Simulation summary

S₂Se₆Sn₃Ta (P3m1) / r²SCAN+rVV10 / volume: 24.6 Å^3/atom
GeHfOs₄Zn₂ (P4/mmm) / MACE-MPA-0 (machine-learned potential) / volume: 14.8 Å^3/atom
Al₁₀Co₃NiTi₂ (Amm2), [010] axis strained uniaxially by -0.8% / MACE-MPA-0 (machine-learned potential) / volume: 13.7 Å^3/atom
CsGdTe₂ (P6₃/mmc) / r2SCAN meta-GGA / volume: 40.5 Å^3/atom
BrCsI (C2/m), C2/m ordered phase, 50% dissimilar pairs / MACE-MPA-0 (machine-learned potential) / volume: 55.3 Å^3/atom
CuF₆Sb (P3̄1c) / rev-vdW-DF2 / volume: 13.8 Å^3/atom
GeIr (Pnma), at p = 6 GPa / r2SCAN meta-GGA / volume: 15.2 Å^3/atom; vs expt.: GeIr (Pnma) at ambient pressure: volume = 15.37 Å³/atom (diffraction)
TiVMn2S8 (P-1), P-1 order with 67% unlike pairs / rVV10 / volume: 18.4 Å^3/atom
V2MoSi2 (P4/mbm) / PET-OMat-S (machine-learned potential) / volume: 13.6 Å^3/atom
CrMo₃ (Fm3̄m), at p = 5 GPa / HSE06 hybrid DFT / volume: 14.2 Å^3/atom
CsN₂V (Fd3̄m), [110] axis strained uniaxially by +0.5% / PET-OMat-S+D3(BJ) (machine-learned potential) / volume: 18.2 Å^3/atom
Ag₇Cu (Fm3̄m), biaxially strained by +2% in the (100) plane / r2SCAN meta-GGA / volume: 17.0 Å^3/atom
Mo₃Ti (Fm3̄m) / SCAN / volume: 15.5 Å^3/atom
AuCuSn₈ (C222) / r2SCAN meta-GGA / volume: 24.7 Å^3/atom
HfNbPtS₆ (P3m1), [112̄0] axis strained uniaxially by +1% / rev-vdW-DF2 / volume: 20.1 Å^3/atom
Na₂NbO₄Tl (I4̄2m) / HSE06 hybrid DFT / volume: 17.0 Å^3/atom
Nb₇Ta₃ (C2/m), biaxially strained by +0.5% in the (010) plane / r2SCAN meta-GGA / volume: 18.1 Å^3/atom
CGe₇ (P4̄3m), biaxially strained by +1.6% in the (111) plane / r2SCAN meta-GGA / volume: 20.3 Å^3/atom
S₆Sn₂W (C2/m) / r²SCAN+rVV10 / volume: 22.3 Å^3/atom
As₂O₆Te (Cmce) / MACE-MPA-0+D3(BJ) (machine-learned potential) / volume: 14.2 Å^3/atom
Ba₃Ge₂Pb₂Zn₂ (Cm) / MACE-MPA-0 (machine-learned potential) / volume: 31.8 Å^3/atom
Ba2ZnO3 (Immm) / PET-OMat-S (machine-learned potential) / volume: 18.3 Å^3/atom; vs expt.: Ba2ZnO3 (C2/c): volume = 17.36 Å³/atom (diffraction)
RbTaP2O8 (C2/m) / DFT (PBEsol) / volume: 16.0 Å^3/atom
AgBC4PN3 (R3m), -1.2% uniaxial strain along [11-20] / DFT (PBEsol) / volume: 19.9 Å^3/atom
Cl₆Cs₂CuSb (Fm3̄m) / DFT (PBEsol) / volume: 27.0 Å^3/atom
Au₄CaIn₂ (I4/mmm) / DFT (PBEsol) / volume: 20.2 Å^3/atom
SbScSe₃ (P2₁/m), biaxially strained by -0.8% in the (001) plane / r²SCAN+D3(BJ) / volume: 26.0 Å^3/atom
AgZn₅ (P6̄2m) / r2SCAN meta-GGA / volume: 14.5 Å^3/atom
Ir3Al (I4/mcm), at 15 GPa / DFT (PBEsol) / volume: 13.3 Å^3/atom
Co₃Ni (P6₃/mmc) / AM05 / volume: 10.3 Å^3/atom
Mg₅PbSe₄Te₂ (P3m1) / PET-OMat-S (machine-learned potential) / volume: 31.4 Å^3/atom
F₂O (Pnma), at p = 4 GPa / rev-vdW-DF2 / volume: 11.2 Å^3/atom